Calculated properties

According to r²SCAN, Sc2AlSn2 (Immm) has a DOS(E_F) of 0.49 per eV per atom.

According to r²SCAN, ZrCu7Ga5 (Imm2) has a wavelength at the reflectance minimum of 500 nm and a reflectance at the local minimum of the reflection spectrum of 51 %.

At the r²SCAN+rVV10 level, SrSc4Te6 (Cmcm) shows an occupation n_3d per Sc atom of 1.8, an occupied Sc 3d band centre relative to E_F of -3.02 eV, an occupation n_5s per Te atom of 1.8, an occupied Te 5s band centre relative to E_F of -12.09 eV, an occupation n_5p per Te atom of 4.8 and an occupied Te 5p band centre relative to E_F of -3.70 eV.

According to r²SCAN+rVV10, lanthanum diarsenide (P21/c) has a mean atomic volume of 25.1 A^3/atom. Experimentally, LaAs2 (Cc) has a volume of 24.90 Å³/atom (295 K, diffraction).

At the r²SCAN level, InAl (P21/m) shows an interband contribution to ε_2 at 3 eV of 3.6 and an interband contribution to ε_2 at 5 eV of 0.89.

At the r²SCAN level, MnFe2NiN (P4/mmm) shows an unscreened plasma frequency of 3.26 eV, a square root of the mean-square Fermi velocity of 2.81 ×10⁵ m/s, a figure of merit ρ_0λ of 15.6 ×10⁻¹⁶ Ω m², a smallest principal plasma frequency of 3.08 eV, a plasma frequency along the direction where it is highest of 3.60 eV and a ρλ along the most favorable axis of 13.9 ×10⁻¹⁶ Ω m².

According to r²SCAN+rVV10, magnesium antimonide (Fdd2) has a zz component of the Sb electric-field-gradient tensor in its principal axis system of 7.16 ×10²¹ V/m², an antimony electric field gradient (EFG) asymmetry parameter of 0.38, an abs(C_Q) for Sb of 94.1 MHz and a highest Sb NQR frequency of 27.5 MHz.

At the r²SCAN+rVV10 level, V3WTe7Se (R3m) shows an average Bader charge of V of 1.16 e, an average Bader charge of W of 0.73 e, an average Bader charge of Te of -0.49 e and an average Bader charge of Se of -0.78 e.

At the r²SCAN level, Ta5VSn2 (P-4m2) shows a formation enthalpy of -0.07 eV atom⁻¹.

According to r²SCAN+rVV10, Pb3HgO3 (R-3) has an average Bader charge of Pb of 1.25 e, an average Bader charge of Hg of -0.07 e and an average Bader charge of O of -1.22 e.

At the r²SCAN level, TiSnAs (P4/nmm) (remark: metallic, and in good metals electrons carry most of the heat) shows a Pugh's ductility index (B/G) of 1.63, a longitudinal sound velocity of 4.24 km/s, a shear wave velocity of 2.47 km/s, a Debye-averaged speed of sound of 2.74 km/s, a θ_Debye of 295 K and a minimum lattice thermal conductivity of 0.67 W/m·K.

According to r²SCAN with spin–orbit coupling, (H3O)I·2H2O (Cc) has a spin splitting ΔE_VB of 0.00 meV and an energy separation of the spin-split conduction bands of 0.00 meV.

According to r²SCAN, LaIrPdSn2 (P4/nmm) has a Re(ε) at 633 nm of -3.0 and an imaginary part of the dielectric function at 633 nm of 9.7.

At the r²SCAN level, Gd3Si2S8Cl (C2/c) shows an average Bader charge of Gd of 2.00 e, an average Bader charge of Si of 2.73 e, an average Bader charge of S of -1.34 e and an average Bader charge of Cl of -0.72 e.

According to r²SCAN+rVV10, Na4RaSb2 (R-3m) has a valence-band separation E_v1 − E_v2 of 0.00 eV.

At the r²SCAN level, Ba2SrTaO6 (C2/m) shows a Ta–O nearest-neighbor distance of 1.99 Å, a Sr–O nearest-neighbor distance of 2.44 Å and a Ba–O nearest-neighbor distance of 2.68 Å.